Calculated properties

When Zr3SiO8 (P4/mmm) (at 4.5 GPa) is calculated with DFT (LDA), the average volume per atom is 10 Å^3/atom.
We ran PET-OMat-S (machine-learned potential) on Zr2TiC (P63/mmc) and found that its average volume per atom is 17 Å^3/atom.
When L12 ScGa3 (Pm-3m) is calculated with SCAN, the average volume per atom is 17 Å^3/atom. Measurements on it find a volume of 17.17 Å³/atom (diffraction).
When wurtzite LiI (biaxial ε_∥ = -2.25%, (0001) plane) is calculated with DFT-PBEsol, the average volume per atom is 31 Å^3/atom. Measurements on unstrained LiI (Fm-3m) find a volume of 27.00 Å³/atom (diffraction).